DFT results

Crystal & Symmetry & Case & Theory & Theoretical E$_{g}$ (direct) [eV] & experimental value \\
\hline
ScLuGa$_{2}$O$_{6}$ & P$\bar{3}$m1 & - & GGA-PBE & 2.788 & - \\
rhombohedral CsGeBr$_{3}$ & R3m & - & HSE06@PBE & 0.943 & - \\
HfSn$_{3}$S$_{7}$Se & - & two-dimensional structure & HSE03 & 1.279 & - \\
In$_{4}$TeSe$_{2}$S & P3m1 & - & r²SCAN & 0.536 & - \\
antifluorite Rb$_{2}$Te & - & - & PBE0@PBE & 3.500 & - \\
TlAsF$_{6}$ & R$\bar{3}$ & at the lattice parameters of KAsF$_{6}$ & r2SCAN+rVV10 & 5.070 & - \\
Bi$_{3}$AlO$_{6}$ & Imm2 & - & HSE06@PBE & 2.725 & - \\
CdPbSeTe & Pmm2 & - & PBE0 & 2.533 & - \\
LuIn$_{2}$AlO$_{6}$ & R3 & - & B3LYP & 4.746 & - \\
tetragonal BaTiO3 & P4mm & -2% uniaxial strain along [001] & HSE & 3.698 & unstrained BaTiO3 (P4mm): smallest direct gap = 3.05 eV (298 K, optical absorption) \\
cubic BaZrO$_{3}$ & Pm$\bar{3}$m & - & PBE0 & 5.633 & smallest direct gap = 4.89 eV (cubic perovskite, UV-visible transmittance) \\
Cs$_{2}$Pb$_{2}$Br$_{5}$I & Cmmm & under biaxial strain of -0.8% in the (010) plane & HSE06@PBE & 1.962 & - \\
BaSrZr2O6 & Pmm2 & - & PBEsol0 & 5.843 & - \\
TiGeO4 & Pnc2 & - & HSE03 & 3.949 & - \\
KBH$_{8}$O$_{7}$ & P$\bar{1}$ & - & PBE+D3(BJ) & 3.950 & - \\
K$_{4}$ZnP$_{2}$ & R$\bar{3}$m & - & PBE+D3(BJ) & 1.015 & - \\